Calculated properties

* TiTaNbRh (P4mm), (110) surface, 9.0 Å film: HSE06 DOS within ~0.2 eV of EF 0.623 states/eV per atom
* Ta2Co (I4/mcm): PBEsol DOS within ~0.2 eV of EF 0.833 states/eV per atom
* AlSc2InN4 (P2/m): r2SCAN atomic volume 11.0 Å³ per atom
* orthorhombic Si3 Ti13 (No. 25), V_Si^{0} (site 1 of 3), simulation box of 32 atoms: HSE03 DOS within ~0.4 eV of EF 0.709 states/eV per atom
* orthorhombic ordered MoS0.5Te1.5 (No. 31), 2D sheet, 1L nanosheet: mTASK (remark: doubtful) harmonic mean of the directional hole effective masses 1.062 m_0
* tetragonal Ga2 Mo1 Ni12 V1 (No. 139): PET-OMat-S (machine-learned potential) E_form -0.24 eV per atom
* orthorhombic Ge5 Na1 Si1 (No. 36): PBEsol DOS within ~0.4 eV of EF 0.261 states/eV per atom, Γ-point frequency of the computational cell's topmost phonon branch 362.9 1/cm
* monoclinic Ba3 In7 Mg2 (No. 12), V_Mg^{0}, relative to the pure elements, supercell of 36 atoms: r2SCAN defect formation enthalpy ΔHf 0.58 eV
* (10-10)-oriented hexagonal Ga2 Mg6 Pt1 surface (No. 189), 20.1 Å thick film: BEEF-vdW work function φ 4.03 eV
* rhombohedral Ca1 O3 Ti1 (No. 148): r2SCAN+D3(BJ)-ATM calculated largest energy gap near the Fermi level 4.161 eV, calculated energy gap between occupied and unoccupied states 4.161 eV; vs measured: Ca1 O3 Ti1 (Pnma): band gap 3.2 eV (powder, 295 K, UV-vis absorption)
* monoclinic As1 O4 Sc1 (No. 14): r2SCAN me* 0.53 m_0
* GdCuO2, (11-20) film, about 7 Å thick (on the ordered crystal's own axes), with Co for the outermost Gd: PBEsol conduction band minimum below the vacuum level 4.87 eV
* (010)-oriented orthorhombic Al1 Lu1 Pt1 surface (No. 62), 8.7 Å thick film: PBEsol work function φ 4.16 eV
* (101)-oriented tetragonal Co3 Sc2 Zr1 surface (No. 123), 11.8 Å thick film: SevenNet-0 (machine-learned potential) surface energy 1.83 J/m2
* W2STe3 (P-3m1): r2SCAN+rVV10 E_form -0.25 eV per atom
* WMo3S7Te (Pm), Bi substituting for Mo (site 2 of 3), 1 in 12: rVV10 (remark: doubtful: the moment doesn't fit the electron count, so bands are partly filled on this k-mesh) net spin magnetic moment per cell 0.569 μ_B, maximum atom-resolved spin moment 0.066 μ_B
* (100)-oriented monoclinic Ga2 In3 Sn2 surface (No. 12), 10.2 Å thick film: vdW-DF-C09 (remark: doubtful) DOS within ~0.2 eV of EF 0.426 states/eV per atom
* cubic Al2 O1 Sc6 (No. 225): SCAN+rVV10 E_form -0.99 eV per atom
* Zr2InN (P63/mmc), P substituting for N, 1 in 8: LDA (remark: doubtful: it includes the strain energy of another functional's geometry) substitution energy 2.54 eV
* Ge5Si2C (Cmm2), B substituting for C, 1 in 4: HISS (remark: doubtful) DOS within ~0.4 eV of EF 0.176 states/eV per atom
* (001)-oriented cubic Al3 V2 surface (No. 213), 6.6 Å thick film: r2SCAN+D3(BJ)-ATM work function φ 4.26 eV
* tetragonal Mn1 Sn2 (No. 140): r2SCAN+rVV10 DOS within ~0.4 eV of EF 0.598 states/eV per atom, spin polarisation near the Fermi level -35.77 %, maximum atom-resolved spin moment 3.691 μ_B; vs measured: ordered moment 2.3 μB (tetragonal, for Mn, neutron diffraction)
* (11-20)-oriented rhombohedral Ag1 Cl5 Na4 surface (No. 166), 7.9 Å thick film: PET-MAD-S 1.6 (machine-learned potential) surface energy 0.38 J/m2
* Hf2PtS4Se2 (P3m1), As substituting for Se (next to 3 Hf), 7.14% As: HSE06+D3(BJ) calculated largest energy gap near the Fermi level 0.624 eV, calculated energy gap between occupied and unoccupied states 0.000 eV
* (10-11)-oriented trigonal F6 Mn2 Sr1 surface (No. 162), 3.5 Å thick film: r2SCAN calculated bandgap 2.91 eV
* monoclinic Mo2 Se3 Te3 W1 (No. 8), 2D sheet, 2L: MS0 (remark: doubtful) E_vac − E_VBM 4.72 eV
* trigonal Pt3 Se10 Sn1 Zr1 (No. 156), Bi_Se (site 7 of 10), sublattice concentration 1/30: r2SCAN+rVV10 substitution energy 0.54 eV
* YScSe2 (P4/mmm), neutral Se-on-Sc antisite, 32-atom cell, from the pure elements: LDA (remark: doubtful: it includes the strain energy of another functional's geometry) defect formation enthalpy ΔHf 0.68 eV
* TaNiB (Cmcm), (001) surface, 4.6 Å film: CHGNet 0.3.0 (machine-learned potential) surface energy 2.33 J/m2
* rhombohedral Bi3 Sb1 Se1 Te5 (No. 160), As_Se, sublattice concentration 1/4: r2SCAN+rVV10 (remark: doubtful: it includes the strain energy of another functional's geometry) substitution energy 1.24 eV
* (10-10)-oriented hexagonal Al2 Rh1 surface (No. 189), 18.4 Å thick film: HSE06 (remark: doubtful: it includes the strain energy of another functional's geometry) surface energy 1.89 J/m2
* Y5Ru2Au (Fmmm): AM05 DOS within ~0.4 eV of EF 0.814 states/eV per atom